[DFT (PBEsol)] CdSb-type ZnAs, under an applied pressure of 12 GPa: lowest Γ-point phonon frequency excluding acoustic modes (imaginary reported as negative) = 40.06 cm⁻¹, isotropic average of the lattice thermal conductivity tensor at 300 K = 3.146 W/mK, isotropic average of the lattice thermal conductivity tensor at 300 K in the absence of isotopic disorder = 3.162 W/mK; vs observed: ZnAs (Pbca) at ambient pressure: thermal conductivity 2 W/(m K) (295 K, total conductivity measured at 2-400 K)
[PET-OMat-S (machine-learned potential)] In4GaBSb6 (C222): lowest Γ-point phonon frequency excluding acoustic modes (imaginary reported as negative) = 37.91 cm⁻¹
[PET-MAD-S 1.6+D3(BJ) (machine-learned potential)] Be4Te3Se (Amm2): lowest Γ-point phonon frequency excluding acoustic modes (imaginary reported as negative) = 22.98 cm⁻¹
[EAM (force field)] CuAg8 (I4/mmm): lowest Γ-point phonon frequency excluding acoustic modes (imaginary reported as negative) = 86.02 cm⁻¹
[DFT (r2SCAN)] Sc2ZrPdPt2 (C2/c), biaxial ε_∥ = +2%, (001) plane: lowest Γ-point phonon frequency excluding acoustic modes (imaginary reported as negative) = -54.34 cm⁻¹
[SevenNet-l3i5 (machine-learned potential)] Cd3S2Se (Cmc21): lowest Γ-point phonon frequency excluding acoustic modes (imaginary reported as negative) = 37.85 cm⁻¹
[DFT (r2SCAN)] tI16-B2CO, under an applied pressure of 2.5 GPa: lowest Γ-point phonon frequency excluding acoustic modes (imaginary reported as negative) = 356.5 cm⁻¹, relative permittivity ε_r (electronic contribution, averaged over directions) = 4.827, orientationally averaged refractive index in the long-wavelength limit = 2.197, signed birefringence (n_ε − n_ω) = 0.010
[DFT (r2SCAN)] Pb6SSe5 (C2/m), -1% biaxial strain in the (100) plane: lowest Γ-point phonon frequency excluding acoustic modes (imaginary reported as negative) = 17.98 cm⁻¹
[SOGGA] MgLa2ZrO6 (R-3): lowest Γ-point phonon frequency excluding acoustic modes (imaginary reported as negative) = -57.60 cm⁻¹, relative permittivity ε_r (electronic contribution, averaged over directions) = 4.875, orientationally averaged refractive index in the long-wavelength limit = 2.208, signed birefringence (n_ε − n_ω) = -0.123
[MACE-MPA-0 (machine-learned potential)] Cu2ZnGeTe4 (I-4), biaxial ε_∥ = -1.5%, (001) plane: lowest Γ-point phonon frequency excluding acoustic modes (imaginary reported as negative) = 52.36 cm⁻¹
[PET-OMAD-S+D3(BJ) (machine-learned potential)] Ba4P2ClBr (P2/m): lowest Γ-point phonon frequency excluding acoustic modes (imaginary reported as negative) = 48.05 cm⁻¹
[MACE-MPA-0 (machine-learned potential)] HfTa3C2As2 (P3m1): lowest Γ-point phonon frequency excluding acoustic modes (imaginary reported as negative) = 61.06 cm⁻¹
[hybrid DFT (HSE06)] Cr3Ge (Pm-3m): lowest Γ-point phonon frequency excluding acoustic modes (imaginary reported as negative) = 15.18 cm⁻¹
[DFT (PBEsol)] NbNi2Mg (P4/mmm): lowest Γ-point phonon frequency excluding acoustic modes (imaginary reported as negative) = 140.5 cm⁻¹
[CHGNet 0.3.0+D3(BJ) (machine-learned potential)] Cs2SeI4 (I4/mmm), biaxial ε_∥ = +2.4%, (001) plane: lowest Γ-point phonon frequency excluding acoustic modes (imaginary reported as negative) = -31.50 cm⁻¹
[DFT (r2SCAN)] cubic CsCdCl3, biaxial ε_∥ = +3%, (001) plane: lowest Γ-point phonon frequency excluding acoustic modes (imaginary reported as negative) = 45.97 cm⁻¹